When ScAlSi2O7 in C2, #5 is calculated with MACE-MPA-0 (machine-learned potential) (remark: without LO-TO splitting), the maximum zone-center phonon frequency (no LO-TO splitting) is 1053 cm^-1.
When Rb2Cs2ThO4 in C2/m, #12 is calculated with r²SCAN+D4 (remark: without LO-TO splitting), the maximum zone-center phonon frequency (no LO-TO splitting) is 503 cm^-1.
We ran PBEsol on yttrium platinum borocarbide (YPt2B2C) in I4/mmm, #139 (remark: without LO-TO splitting) and found that its maximum zone-center phonon frequency (no LO-TO splitting) is 1367 cm^-1.
We ran r2SCAN on MgZn2S3 in Pmn21, #31 (remark: without LO-TO splitting) and found that its maximum zone-center phonon frequency (no LO-TO splitting) is 381 cm^-1.
When CoNiZn2 in P4/mmm, #123 is calculated with HISS (remark: without LO-TO splitting), the maximum zone-center phonon frequency (no LO-TO splitting) is 247 cm^-1.
When Sn3NO4F3 in R3, #146 (at a pressure of 10 GPa) is calculated with r2SCAN (remark: without LO-TO splitting), the maximum zone-center phonon frequency (no LO-TO splitting) is 1380 cm^-1.
We ran PET-MAD-S 1.6 (machine-learned potential) on MgLaAg2Hg2 in P-3m1 (remark: without LO-TO splitting) and found that its maximum zone-center phonon frequency (no LO-TO splitting) is 179 cm^-1.
In the lab, CrO2 (P42/mnm) shows a highest zone-centre phonon of 682 cm⁻¹ (polarized Raman spectroscopy). When CrO2 in R3m is calculated with LDA (remark: without LO-TO splitting), the maximum zone-center phonon frequency (no LO-TO splitting) is 823 cm^-1.
When CsNbCl6 in R-3 is calculated with r2SCAN (remark: without LO-TO splitting), the maximum zone-center phonon frequency (no LO-TO splitting) is 361 cm^-1.
We ran PBEsol on Pb5SnTe6 in C2/m, #12 (+2.25% biaxial strain in (100), no Poisson relaxation) (remark: without LO-TO splitting) and found that its maximum zone-center phonon frequency (no LO-TO splitting) is 100 cm^-1.
As measured, unstrained BaMoO4 (I41/a) has a highest zone-centre phonon of 892 cm⁻¹ (spontaneous Raman). We ran r2SCAN on scheelite-type barium molybdate(VI) in I41/a, #88 (+2.4% strain along [100], no Poisson relaxation) (remark: without LO-TO splitting) and found that its maximum zone-center phonon frequency (no LO-TO splitting) is 901 cm^-1.
When CuAu-ordered copper aluminium diselenide in P-4m2, #115 is calculated with r2SCAN (remark: without LO-TO splitting), the maximum zone-center phonon frequency (no LO-TO splitting) is 390 cm^-1.
We ran HSE06 on MgCd3S2Se2 in R3m, #160 (+2% biaxial strain in (0001), no Poisson relaxation) (remark: without LO-TO splitting) and found that its maximum zone-center phonon frequency (no LO-TO splitting) is 291 cm^-1.
When Cu3Sn in P63/mmc, #194 (-2% isotropic strain within the (0001) plane) is calculated with PBEsol (remark: without LO-TO splitting), the maximum zone-center phonon frequency (no LO-TO splitting) is 222 cm^-1.
When MgCd5Se2Te4 in P3m1, #156 is calculated with PBEsol (remark: without LO-TO splitting), the maximum zone-center phonon frequency (no LO-TO splitting) is 269 cm^-1.
When SnPbSeTe in Pmm2, #25 is calculated with PBEsol (remark: without LO-TO splitting), the maximum zone-center phonon frequency (no LO-TO splitting) is 105 cm^-1.